According to r²SCAN+rVV10, CsCl-type ruthenium monoaluminide has a compression modulus of 226 GPa. Measurements on RuAl (Pm-3m) find a bulk modulus of 208 GPa. According to r²SCANh, HfY2GeO7 (Cm) (2.5 GPa) has a calculated E_g^dir of 3.834 eV. According to PBE, W2MoO9 (P4/mmm) has a N(E) within ~0.4 eV of E_F of 0.120 states/eV per atom. At the LDA level, spinel magnesium gallium oxide (+3% equibiaxial strain in (001)) shows a mass per unit volume of 5.212 g/cm3, a mean NN distance of 1.961 Å, a smallest first-neighbour distance of magnesium of 1.975 Å, a maximum distance from Mg to its first-shell neighbors of 1.975 Å and an out-of-plane strain ε_⊥ for the (001) orientation of -3.747 %. In the lab, unstrained MgGa2O4 (inverse spinel, Fd-3m) shows a density of 5.33 g/cm³. According to rev-vdW-DF2, GeSi2O6 (C222) has a calculated band gap of 4.6 eV. At the GLLB-SC level, AgK2SbBr6 (Fm-3m) (4 GPa) shows a calculated band gap of 1.1 eV. At the HSEsol level, a two-dimensional crystal of GaInTe2 shows a calculated E_g^dir of 2.038 eV. According to LDA, GeSi7 (Amm2) (-1% biaxial strain in the (100) plane) has an electron band mass of 0.26 m_0. According to rev-vdW-DF2, ScTaO4 (scandium orthotantalate) (P-4m2) (in the AlTaO4 lattice) (remark: doubtful) has an electron band mass of 0.69 m_0. According to PET-OMAD-S (machine-learned potential), Pb2GaSbO6 (P4/mmm) (+1% biaxial strain in the (100) plane) has a strain-induced change in total energy of 2.216 meV per atom and an average in-plane stress (σ_xx + σ_yy)/2 (tensile > 0) of 2.752 GPa. At the LDA level, HgZn4Te5 (Imm2) shows a mean atomic volume of 29 Å3/atom. According to rev-vdW-DF2, Pb2AsF (Pmmn) (remark: doubtful) has a N(E) within ~0.2 eV of E_F of 0.096 states/eV per atom. At the PBE+D3 level, simple cubic elemental bismuth shows a mean atomic volume of 35 Å3/atom. As measured, Bi (R-3m) has a volume of 35.38 Å³/atom (diffraction). At the r²SCAN level, Al3ScN4 (P3m1) (remark: doubtful: it includes the strain energy of another functional's geometry) shows an enthalpy of formation of -1.6 eV atom⁻¹. According to HSE03, HfSiZr2O8 (I-42m) has a calculated E_g^dir of 5.964 eV. At the PBE+D3(BJ) level, SnSiC2 (P63mc) (-1.6% biaxial strain in the (0001) plane) shows a mean atomic volume of 13 Å3/atom. At the PBEsol level, NbP (niobium monophosphide) (I4_1md) (-2% equibiaxial strain in (110)) shows a lattice constant a of 3.301 Å, a unit-cell edge length c of 11.06 Å, a mass per unit volume of 6.832 g/cm3, a mean NN distance of 2.470 Å, a smallest first-neighbour distance of niobium of 2.470 Å and a maximum distance from Nb to its first-shell neighbors of 2.533 Å. In experiments on unstrained NbP (non-centrosymmetric tetragonal, I41md), a = 3.335, c = 11.379 Å (300 K, powder XRD). In experiments on unstrained NbP (β, I41md), the density is 6.48 g/cm³. According to optB88-vdW, Mo3WTe8 (Pmm2) (remark: doubtful) has an electron band mass of 0.50 m_0. According to PBEsol, TaLi2SbO6 (R3) has an electron band mass of 0.70 m_0. According to HSE06, ZnPb2S2Se (I-4m2) has a calculated band gap of 0.5 eV. At the WC level, Al5Mo (P6_322) shows a N(E) within ~0.4 eV of E_F of 0.192 states/eV per atom. According to HSE03, SnGeBi2Te5 (R3m) has a calculated band gap of 0.4 eV. According to LDA, Hf4CN2 (I4/mmm) (remark: doubtful: it includes the strain energy of another functional's geometry) has an enthalpy of formation of -1.7 eV atom⁻¹. At the r²SCAN level, Cd8Se7Te (C2/m) shows an enthalpy of formation of -0.6 eV atom⁻¹. According to LDA, Nb4TaZrN6 (P3m1) (remark: doubtful: it includes the strain energy of another functional's geometry) has an enthalpy of formation of -1.6 eV atom⁻¹. According to r²SCAN, Fe3GaC (Pm-3m) (remark: doubtful: it includes the strain energy of another functional's geometry) has an enthalpy of formation of 0.1 eV atom⁻¹. According to PBE, Sn2Si6C7Ge (P3m1) (+0.8% equibiaxial strain in (0001)) (remark: doubtful) has a strain-induced change in total energy of 1.756 meV per atom. According to PBEsol, NaGeI3 (R3m) has an enthalpy of formation of -0.8 eV atom⁻¹. At the PBEsol level, PdCoRuSi6 (I4mm) shows a mass per unit volume of 5.587 g/cm3, a mean NN distance of 2.366 Å, a lattice constant a of 3.813 Å, a unit-cell edge length c of 17.79 Å and a ⟨d⟩ from the Pd site to its 8 NNs of 2.498 Å. According to revPBE, TaMg4Ca (P-6m2) has a mean atomic volume of 25 Å3/atom. According to PBEsol, Sr2ScTaO6 (C2/c) has a lattice constant a of 7.978 Å, a cell parameter along the b axis of 8.095 Å, a unit-cell edge length c of 8.003 Å, a mass per unit volume of 6.389 g/cm3, a mean NN distance of 2.114 Å and a ∠(a, c) of the conventional cell of 90.03 degrees. According to r²SCAN+D3(BJ), SnMoO5 (Amm2) (remark: doubtful) has a N(E) within ~0.2 eV of E_F of 0.110 states/eV per atom.